Relaxed structures from a DFT study of Nb on Pb's site in Pb2ZrTiO6 (R3m)

They can include metastable forms and reference structures, such as a clean host or a free molecule. Learned potentials proposed many of the starting structures, and made any amorphous part.

A periodic cell (1 Nb, 36 O, 11 Pb, 6 Ti and 6 Zr atoms, charge -1), relaxed in HSE06:
60
Lattice="5.7339 -6.621 -4.7477 -2.867 8.2762 -4.7477 5.7339 6.621 4.7477" pbc="T T T"
O 4.22 2.415 -7.598
Pb 2.695 4.737 -7.253
Ti 2.869 1.616 -6.226
O 4.289 0.876 -5.358
O 2.764 3.347 -5.369
O 7.315 5.947 -5.362
O 5.544 -1.655 -5.291
O 1.52 5.988 -5.305
O 4.535 5.659 -5.07
Pb 5.745 3.272 -4.921
Pb 2.993 -1.674 -4.818
Zr 5.92 -0.111 -3.949
Zr 8.533 4.959 -3.893
Zr 2.849 4.89 -3.843
O 5.832 1.739 -3.049
O 6.889 4.256 -2.961
O 1.481 8.876 -2.99
O 3.121 -3.131 -2.875
O 4.155 -0.471 -2.921
O 1.191 4.207 -2.867
O 8.539 6.725 -2.866
O 7.28 9.149 -2.908
O 4.062 3.589 -2.823
O 7.171 -0.954 -2.664
O 4.241 9.122 -2.725
O 3.081 6.474 -2.598
Pb 8.876 1.612 -2.474
Pb 5.757 6.556 -2.492
Pb 0.024 6.693 -2.485
Nb 3.989 1.491 -2.089
Ti 5.735 3.165 -1.574
Ti 8.559 -1.725 -1.481
Ti 2.83 -1.635 -1.512
Ti 0.074 3.272 -1.474
Ti 2.934 8.265 -1.52
O 2.896 0.203 -0.76
O 10.025 2.478 -0.572
O 5.497 5.096 -0.643
O 1.421 7.407 -0.625
O 7.159 7.455 -0.555
O 2.67 9.972 -0.626
O 8.701 -0.003 -0.511
O 7.164 2.517 -0.481
O 4.449 12.458 -0.494
O 1.337 2.606 -0.416
O 4.169 2.685 -0.377
O 4.241 7.643 -0.404
Pb 3.163 4.94 -0.268
Pb 5.751 -0.071 -0.236
Pb 11.305 -0.021 -0.05
Pb 5.678 9.872 0.018
Zr 2.826 1.646 0.875
Zr 8.516 1.647 0.854
Zr 5.817 6.594 0.883
O 4.203 5.776 1.831
O 4.21 10.595 1.834
O 7.193 5.566 1.869
O 5.682 8.36 1.927
O 2.998 3.315 2.076
Pb 5.551 3.325 2.259

A periodic cell (1 Nb, 36 O, 11 Pb, 6 Ti and 6 Zr atoms, charge +3), relaxed in DD-RSH-CAM with forces of up to 0.14 eV/Å left:
60
Lattice="5.7339 -6.621 -4.7477 -2.867 8.2762 -4.7477 5.7339 6.621 4.7477" pbc="T T T"
O 4.176 2.505 -7.685
Ti 2.838 1.652 -6.271
O 2.752 3.347 -5.452
O 4.333 0.972 -5.393
O 7.205 5.803 -5.381
O 1.501 5.852 -5.378
O 5.609 -1.653 -5.228
O 4.396 5.698 -5.23
Pb 5.588 3.264 -4.836
Pb 2.899 -1.499 -4.718
Pb 2.927 8.07 -4.687
Zr 5.832 0.046 -3.888
Zr 2.635 4.873 -3.899
Zr 8.484 5.035 -3.88
O 3.107 -3.085 -2.894
O 3.986 -0.086 -2.876
O 3.724 3.336 -2.941
O 1.035 4.237 -2.931
O 6.862 4.219 -2.927
O 2.908 6.587 -2.861
O 8.589 6.736 -2.873
O 7.217 9.027 -2.894
O 7.191 -0.898 -2.798
O 5.713 1.811 -2.792
O 1.524 8.996 -2.803
O 4.278 9.059 -2.844
Pb 8.828 1.433 -2.493
Pb 5.64 6.81 -2.46
Pb 5.649 -3.393 -2.447
Pb -0.035 6.703 -2.44
Nb 3.592 1.676 -2.02
Ti -0.244 3.468 -1.668
Ti 8.527 -1.685 -1.455
Ti 6.064 3.355 -1.469
Ti 2.851 8.34 -1.451
Ti 2.771 -1.665 -1.415
O 2.087 2.224 -1.023
O 7.406 2.698 -0.55
O 5.602 4.901 -0.558
O 4.287 7.482 -0.583
O 7.162 7.451 -0.551
O 3.056 -0.055 -0.509
O 8.618 -0.04 -0.546
O 4.611 2.219 -0.546
O 10.245 2.349 -0.519
O 1.431 7.487 -0.5
O 2.879 9.923 -0.524
O 4.372 12.388 -0.468
Pb 11.377 0.069 -0.06
Pb 5.619 9.798 -0.143
Pb 2.969 4.997 -0.012
Zr 2.89 1.591 0.921
Zr 8.627 1.728 0.893
Zr 5.799 6.626 0.887
O 2.98 3.407 1.801
O 4.172 5.837 1.831
O 5.553 8.418 1.791
O 7.177 5.656 1.963
O 4.13 10.706 2.069
Pb 5.605 3.371 2.305

A periodic cell (1 Nb, 36 O, 11 Pb, 6 Ti and 6 Zr atoms, charge +2, net moment 1 μB), relaxed in DD-RSH-CAM with forces of up to 0.23 eV/Å left:
60
Lattice="5.7339 -6.621 -4.7477 -2.867 8.2762 -4.7477 5.7339 6.621 4.7477" pbc="T T T"
O 4.223 2.443 -7.653
Pb 2.807 4.902 -7.135
Ti 2.817 1.636 -6.232
O 2.81 3.357 -5.413
O 7.238 5.88 -5.366
O 5.575 -1.643 -5.292
O 4.285 0.961 -5.311
O 4.421 5.687 -5.251
O 1.48 5.932 -5.323
Pb 5.495 3.244 -4.866
Pb 2.946 -1.523 -4.792
Pb 2.925 8.08 -4.696
Zr 5.946 -0.094 -3.971
Zr 8.437 4.997 -3.857
Zr 2.747 4.829 -3.829
O 3.061 -3.107 -2.854
O 4.142 -0.43 -2.936
O 4.008 3.486 -2.906
O 6.877 4.127 -2.905
O 1.131 4.225 -2.866
O 3.024 6.581 -2.864
O 1.518 8.935 -2.91
O 4.273 9.026 -2.858
O 7.224 9.049 -2.894
O 7.247 -0.996 -2.819
O 5.662 1.636 -2.803
O 8.618 6.713 -2.833
Pb -0.166 6.566 -2.482
Pb 5.57 6.867 -2.455
Pb 8.862 1.708 -2.442
Nb 3.797 1.404 -2.216
Ti 2.804 -1.689 -1.508
Ti 8.558 -1.625 -1.452
Ti 0.107 3.261 -1.474
Ti 5.897 3.391 -1.468
Ti 2.833 8.345 -1.485
O 2.957 0.208 -0.798
O 4.37 2.381 -0.624
O 10.074 2.425 -0.561
O 5.573 4.934 -0.563
O 4.298 7.546 -0.552
O 2.828 9.956 -0.609
O 8.594 -0.027 -0.523
O 1.451 2.581 -0.537
O 7.224 2.628 -0.535
O 7.185 7.436 -0.547
O 1.462 7.46 -0.547
O 4.41 12.486 -0.483
Pb 11.368 0.041 -0.012
Pb 3.075 4.944 -0.02
Pb 5.505 9.964 0.006
Zr 2.857 1.618 0.879
Zr 8.597 1.734 0.883
Zr 5.811 6.669 0.909
O 3.087 3.365 1.839
O 4.237 5.798 1.849
O 4.171 10.654 1.837
O 7.228 5.675 1.874
O 5.641 8.402 1.914
Pb 5.536 3.412 2.28

A periodic cell (1 Nb, 36 O, 11 Pb, 6 Ti and 6 Zr atoms, charge +1, net moment 2 μB), relaxed in DD-RSH-CAM:
60
Lattice="5.7339 -6.621 -4.7477 -2.867 8.2762 -4.7477 5.7339 6.621 4.7477" pbc="T T T"
O 4.201 2.451 -7.647
Pb 2.779 4.917 -7.125
Ti 2.836 1.652 -6.235
O 2.787 3.35 -5.393
O 7.21 5.853 -5.359
O 5.593 -1.639 -5.285
O 4.278 0.939 -5.32
O 1.474 5.913 -5.33
O 4.401 5.687 -5.242
Pb 2.967 -1.556 -4.757
Pb 5.57 3.31 -4.803
Pb 2.874 8.126 -4.7
Zr 5.892 -0.05 -3.91
Zr 8.48 4.998 -3.854
Zr 2.762 4.86 -3.823
O 3.046 -3.126 -2.865
O 4.127 -0.497 -2.913
O 4.069 3.613 -2.893
O 6.89 4.147 -2.911
O 1.145 4.207 -2.868
O 2.968 6.625 -2.86
O 1.491 8.953 -2.896
O 4.23 9.06 -2.86
O 7.207 9.051 -2.89
O 7.228 -0.983 -2.807
O 5.708 1.672 -2.78
O 8.597 6.727 -2.847
Pb 8.852 1.674 -2.424
Pb -0.109 6.61 -2.429
Pb 5.627 6.815 -2.406
Nb 3.707 1.475 -2.219
Ti 2.799 -1.649 -1.493
Ti 8.548 -1.643 -1.458
Ti 0.088 3.283 -1.468
Ti 5.859 3.356 -1.471
Ti 2.83 8.323 -1.482
O 2.925 0.13 -0.717
O 10.072 2.426 -0.565
O 1.451 2.568 -0.563
O 5.578 4.97 -0.592
O 7.167 7.442 -0.558
O 1.436 7.453 -0.555
O 4.285 7.541 -0.563
O 2.802 9.953 -0.602
O 8.588 -0.022 -0.537
O 4.375 2.431 -0.536
O 7.216 2.635 -0.532
O 4.377 12.462 -0.503
Pb 11.377 0.044 0.008
Pb 3.052 4.927 -0.006
Pb 5.547 9.953 0.023
Zr 2.849 1.63 0.857
Zr 8.573 1.723 0.885
Zr 5.804 6.65 0.906
O 4.212 5.804 1.849
O 3.038 3.376 1.864
O 7.207 5.66 1.883
O 5.632 8.401 1.891
O 4.198 10.658 1.852
Pb 5.555 3.362 2.307

A periodic cell (1 Nb, 36 O, 11 Pb, 6 Ti and 6 Zr atoms, net moment 1 μB), relaxed in DD-RSH-CAM with forces of up to 0.14 eV/Å left:
60
Lattice="5.7339 -6.621 -4.7477 -2.867 8.2762 -4.7477 5.7339 6.621 4.7477" pbc="T T T"
O 4.198 2.416 -7.626
Pb 2.675 4.787 -7.192
Ti 2.884 1.627 -6.245
O 2.777 3.338 -5.378
O 7.263 5.889 -5.382
O 5.589 -1.674 -5.279
O 4.284 0.902 -5.338
O 1.497 5.923 -5.324
O 4.459 5.691 -5.159
Pb 3.009 -1.648 -4.79
Pb 5.744 3.291 -4.846
Pb 2.841 8.059 -4.698
Zr 5.934 -0.115 -3.921
Zr 8.549 5.006 -3.894
Zr 2.817 4.816 -3.837
O 6.907 4.265 -3
O 3.095 -3.138 -2.885
O 4.166 -0.51 -2.911
O 5.772 1.665 -2.905
O 4.096 3.59 -2.851
O 1.186 4.178 -2.872
O 8.525 6.74 -2.86
O 1.434 8.869 -2.927
O 7.247 9.136 -2.907
O 7.25 -0.982 -2.757
O 2.956 6.594 -2.845
O 4.183 9.072 -2.838
Pb 8.844 1.652 -2.413
Pb 5.78 6.649 -2.402
Pb 0.027 6.69 -2.445
Nb 3.817 1.475 -2.192
Ti 8.536 -1.691 -1.465
Ti 2.827 -1.638 -1.511
Ti 0.092 3.268 -1.471
Ti 5.842 3.299 -1.546
Ti 2.894 8.302 -1.494
O 2.949 0.136 -0.736
O 10.075 2.435 -0.575
O 5.534 5.103 -0.604
O 1.428 7.407 -0.598
O 7.165 7.463 -0.573
O 2.725 9.954 -0.627
O 8.647 -0.02 -0.523
O 4.276 2.466 -0.452
O 1.407 2.551 -0.508
O 7.271 2.578 -0.539
O 4.249 7.577 -0.516
O 4.406 12.463 -0.526
Pb 3.179 4.926 -0.072
Pb 11.319 0.034 -0.016
Pb 5.616 9.907 0.042
Zr 2.832 1.649 0.865
Zr 8.511 1.668 0.859
Zr 5.84 6.629 0.897
O 4.245 5.777 1.834
O 4.21 10.627 1.838
O 7.231 5.624 1.87
O 5.664 8.394 1.889
O 3.034 3.351 1.952
Pb 5.556 3.386 2.28

A periodic cell (36 O, 12 Pb, 6 Ti and 6 Zr atoms), relaxed in HSE06 with forces of up to 0.14 eV/Å left:
60
Lattice="5.7339 -6.621 -4.7477 -2.867 8.2762 -4.7477 5.7339 6.621 4.7477" pbc="T T T"
O 4.239 2.445 -7.62
Ti 2.851 1.656 -6.238
O 5.653 -1.649 -5.33
O 4.308 0.86 -5.322
O 2.854 3.318 -5.338
O 1.48 5.832 -5.336
O 4.362 5.764 -5.3
O 7.211 5.823 -5.334
Pb 2.971 -1.638 -4.76
Pb 5.658 3.325 -4.758
Pb 2.845 8.27 -4.751
Zr 5.81 -0.003 -3.868
Zr 2.827 4.957 -3.869
Zr 8.547 4.981 -3.867
O 7.258 -0.934 -2.852
O 4.22 -0.813 -2.907
O 5.68 1.744 -2.876
O 1.297 4.116 -2.876
O 4.332 4.05 -2.893
O 7.046 4.087 -2.868
O 2.937 6.704 -2.881
O 8.672 6.717 -2.868
O 1.536 9.04 -2.887
O 4.261 9.024 -2.867
O 7.255 9.032 -2.886
Pb 3.086 1.635 -2.453
Pb 5.661 -3.312 -2.426
Pb 8.787 1.714 -2.441
Pb -0.089 6.643 -2.424
Pb 5.596 6.708 -2.444
Ti 2.835 -1.659 -1.482
Ti 8.566 -1.631 -1.489
Ti 0.069 3.317 -1.488
Ti 5.792 3.326 -1.486
Ti 2.838 8.297 -1.488
O 2.895 -0.006 -0.578
O 8.626 -0.013 -0.566
O 4.321 2.464 -0.589
O 10.058 2.461 -0.578
O 5.644 4.955 -0.568
O 1.45 7.441 -0.575
O 7.2 7.433 -0.56
O 4.303 7.469 -0.572
O 2.856 9.923 -0.575
O 1.423 2.522 -0.538
O 7.163 2.512 -0.545
O 4.37 12.385 -0.537
Pb 11.44 0.021 -0.001
Pb 3.001 4.957 -0.021
Pb 5.638 9.95 -0.009
Zr 2.866 1.653 0.865
Zr 8.592 1.672 0.871
Zr 5.796 6.625 0.875
O 2.995 3.399 1.864
O 8.727 3.411 1.878
O 7.248 5.683 1.894
O 4.24 5.769 1.855
O 5.688 8.367 1.879
O 4.313 10.665 1.854
Pb 5.617 3.37 2.31

A periodic cell (36 O, 12 Pb, 6 Ti and 6 Zr atoms), relaxed in DD-RSH-CAM with forces of up to 0.15 eV/Å left:
60
Lattice="5.7339 -6.621 -4.7477 -2.867 8.2762 -4.7477 5.7339 6.621 4.7477" pbc="T T T"
O 4.242 2.425 -7.634
Ti 2.834 1.65 -6.242
O 5.664 -1.658 -5.34
O 4.288 0.839 -5.339
O 2.873 3.31 -5.346
O 1.455 5.802 -5.341
O 4.34 5.78 -5.32
O 7.19 5.803 -5.34
Pb 2.971 -1.64 -4.739
Pb 5.628 3.304 -4.745
Pb 2.847 8.258 -4.732
Pb 8.574 8.295 -4.731
Zr 5.813 -0.015 -3.866
Zr 2.81 4.947 -3.866
Zr 8.524 4.976 -3.866
O 7.273 -0.919 -2.858
O 4.233 -0.839 -2.915
O 5.655 1.74 -2.889
O 1.297 4.091 -2.877
O 4.333 4.061 -2.904
O 7.044 4.065 -2.867
O 2.918 6.698 -2.89
O 8.646 6.716 -2.879
O 1.544 9.048 -2.892
O 4.266 9 -2.879
O 7.262 9.047 -2.892
Pb 5.657 -3.317 -2.399
Pb 3.081 1.616 -2.428
Pb 8.78 1.706 -2.417
Pb -0.127 6.626 -2.406
Pb 5.561 6.709 -2.431
Ti 2.83 -1.668 -1.485
Ti 8.557 -1.636 -1.493
Ti 0.065 3.308 -1.491
Ti 5.79 3.325 -1.489
Ti 2.817 8.293 -1.49
O 2.907 -0.014 -0.588
O 8.634 -0.019 -0.577
O 4.307 2.475 -0.602
O 7.149 2.493 -0.555
O 10.044 2.471 -0.589
O 5.647 4.945 -0.574
O 7.181 7.448 -0.572
O 1.432 7.454 -0.584
O 4.285 7.452 -0.587
O 2.865 9.913 -0.582
O 4.349 12.4 -0.558
O 1.407 2.501 -0.548
Pb 3.013 4.942 -0.008
Pb 5.61 9.952 0.01
Zr 2.864 1.645 0.865
Zr 8.586 1.67 0.873
Zr 5.794 6.623 0.876
O 4.251 5.741 1.845
O 4.311 10.686 1.839
O 2.971 3.394 1.853
O 8.693 3.409 1.87
O 7.261 5.702 1.883
O 5.657 8.365 1.869
Pb 5.602 3.372 2.332

A periodic cell (1 Nb, 36 O, 11 Pb, 6 Ti and 6 Zr atoms, charge -1), relaxed in HSE06 with forces of up to 0.21 eV/Å left:
60
Lattice="5.7339 -6.621 -4.7477 -2.867 8.2762 -4.7477 5.7339 6.621 4.7477" pbc="T T T"
O 4.231 2.383 -7.594
Pb 2.679 4.756 -7.233
Ti 2.878 1.622 -6.233
O 4.276 0.855 -5.358
O 2.781 3.34 -5.368
O 7.302 5.921 -5.37
O 5.554 -1.662 -5.29
O 1.519 5.97 -5.312
O 4.515 5.676 -5.088
Pb 5.732 3.266 -4.899
Pb 3.004 -1.637 -4.815
Zr 5.928 -0.118 -3.949
Zr 8.534 4.957 -3.89
Zr 2.843 4.895 -3.834
O 5.824 1.738 -3.058
O 6.911 4.233 -2.955
O 1.491 8.906 -2.995
O 3.115 -3.133 -2.879
O 4.166 -0.485 -2.925
O 1.201 4.187 -2.867
O 8.498 6.727 -2.873
O 7.289 9.168 -2.91
O 4.089 3.609 -2.837
O 7.191 -0.934 -2.671
O 4.253 9.1 -2.733
O 3.021 6.502 -2.629
Pb 8.868 1.605 -2.465
Pb 5.786 6.574 -2.457
Pb 0.059 6.713 -2.489
Nb 3.989 1.481 -2.086
Ti 5.74 3.177 -1.573
Ti 8.546 -1.728 -1.468
Ti 2.821 -1.64 -1.508
Ti 0.069 3.272 -1.475
Ti 2.944 8.263 -1.526
O 2.907 0.189 -0.754
O 10.012 2.485 -0.581
O 5.512 5.084 -0.63
O 1.405 7.431 -0.628
O 7.147 7.454 -0.571
O 2.7 9.969 -0.626
O 8.719 -0.009 -0.511
O 7.152 2.484 -0.487
O 4.44 12.465 -0.489
O 1.321 2.58 -0.416
O 4.151 2.69 -0.395
O 4.245 7.608 -0.427
Pb 5.744 -0.048 -0.222
Pb 3.169 4.938 -0.214
Pb 11.295 -0.024 -0.048
Pb 5.668 9.889 0.029
Zr 2.812 1.648 0.87
Zr 8.518 1.658 0.853
Zr 5.825 6.596 0.893
O 4.219 5.775 1.829
O 4.224 10.61 1.837
O 7.212 5.585 1.875
O 5.666 8.361 1.922
O 2.992 3.326 2.047
Pb 5.53 3.302 2.258

A periodic cell (1 Nb, 36 O, 11 Pb, 6 Ti and 6 Zr atoms, charge -1), relaxed in DD-RSH-CAM with forces of up to 0.12 eV/Å left:
60
Lattice="5.7339 -6.621 -4.7477 -2.867 8.2762 -4.7477 5.7339 6.621 4.7477" pbc="T T T"
O 4.215 2.405 -7.605
Pb 2.667 4.737 -7.216
Ti 2.87 1.619 -6.236
O 4.279 0.857 -5.385
O 2.774 3.335 -5.372
O 7.286 5.911 -5.365
O 5.573 -1.656 -5.3
O 1.497 5.953 -5.318
O 4.504 5.675 -5.107
Pb 5.734 3.268 -4.888
Pb 3.013 -1.649 -4.788
Zr 5.946 -0.122 -3.947
Zr 8.527 4.96 -3.884
Zr 2.845 4.88 -3.829
O 5.813 1.731 -3.063
O 6.912 4.228 -2.959
O 1.483 8.913 -2.985
O 3.1 -3.127 -2.886
O 4.192 -0.482 -2.921
O 1.207 4.174 -2.865
O 8.5 6.736 -2.882
O 7.277 9.169 -2.913
O 4.106 3.625 -2.837
O 7.211 -0.93 -2.681
O 4.238 9.095 -2.747
O 3.025 6.493 -2.633
Pb 0.035 6.714 -2.463
Pb 8.878 1.611 -2.438
Pb 5.766 6.554 -2.437
Nb 3.993 1.483 -2.091
Ti 5.734 3.156 -1.578
Ti 8.545 -1.728 -1.476
Ti 2.82 -1.637 -1.509
Ti 0.077 3.272 -1.471
Ti 2.939 8.268 -1.525
O 2.938 0.184 -0.748
O 10.017 2.494 -0.587
O 5.513 5.085 -0.626
O 1.411 7.432 -0.633
O 7.15 7.455 -0.578
O 2.703 9.968 -0.63
O 8.716 -0.009 -0.513
O 7.156 2.478 -0.497
O 4.42 12.478 -0.517
O 1.321 2.579 -0.423
O 4.146 2.68 -0.407
O 4.244 7.612 -0.44
Pb 5.725 -0.077 -0.2
Pb 3.201 4.936 -0.209
Pb 11.292 -0.024 -0.024
Pb 5.66 9.891 0.049
Zr 2.812 1.651 0.875
Zr 8.502 1.65 0.851
Zr 5.834 6.6 0.894
O 4.237 5.776 1.838
O 4.23 10.628 1.823
O 7.235 5.612 1.866
O 5.66 8.371 1.914
O 2.998 3.339 2.04
Pb 5.532 3.317 2.286

A periodic cell (1 Nb, 36 O, 11 Pb, 6 Ti and 6 Zr atoms, charge -1), relaxed in DD-RSH-CAM with forces of up to 0.13 eV/Å left:
60
Lattice="5.7339 -6.621 -4.7477 -2.867 8.2762 -4.7477 5.7339 6.621 4.7477" pbc="T T T"
O 4.22 2.395 -7.598
Pb 2.656 4.744 -7.208
Ti 2.873 1.623 -6.239
O 4.273 0.855 -5.379
O 2.786 3.333 -5.369
O 7.287 5.912 -5.374
O 5.577 -1.66 -5.295
O 1.496 5.951 -5.321
O 4.501 5.68 -5.115
Pb 5.729 3.259 -4.866
Pb 3.025 -1.633 -4.786
Zr 5.952 -0.125 -3.945
Zr 8.533 4.966 -3.893
Zr 2.849 4.885 -3.818
O 5.794 1.713 -3.048
O 6.919 4.236 -2.963
O 1.481 8.914 -2.987
O 3.095 -3.134 -2.886
O 4.184 -0.501 -2.929
O 1.21 4.169 -2.866
O 8.495 6.74 -2.888
O 7.279 9.171 -2.914
O 4.125 3.643 -2.837
O 7.215 -0.932 -2.68
O 4.244 9.089 -2.747
O 3.004 6.505 -2.636
Pb 0.055 6.718 -2.455
Pb 8.875 1.604 -2.441
Pb 5.782 6.591 -2.432
Nb 3.961 1.448 -2.096
Ti 5.773 3.223 -1.57
Ti 8.544 -1.729 -1.47
Ti 2.81 -1.649 -1.513
Ti 0.077 3.274 -1.471
Ti 2.941 8.265 -1.525
O 2.917 0.165 -0.747
O 10.016 2.494 -0.592
O 5.517 5.092 -0.624
O 1.404 7.44 -0.624
O 7.148 7.459 -0.583
O 2.711 9.967 -0.633
O 8.72 -0.007 -0.518
O 7.163 2.479 -0.501
O 4.248 7.606 -0.451
O 4.417 12.467 -0.515
O 1.319 2.571 -0.425
O 4.15 2.652 -0.41
Pb 5.708 -0.079 -0.204
Pb 3.193 4.92 -0.193
Pb 11.29 -0.016 -0.029
Pb 5.663 9.898 0.052
Zr 2.808 1.654 0.872
Zr 8.505 1.655 0.852
Zr 5.836 6.606 0.897
O 4.238 5.779 1.827
O 4.233 10.633 1.824
O 7.232 5.609 1.866
O 5.656 8.373 1.914
O 2.997 3.342 2.025
Pb 5.52 3.299 2.286
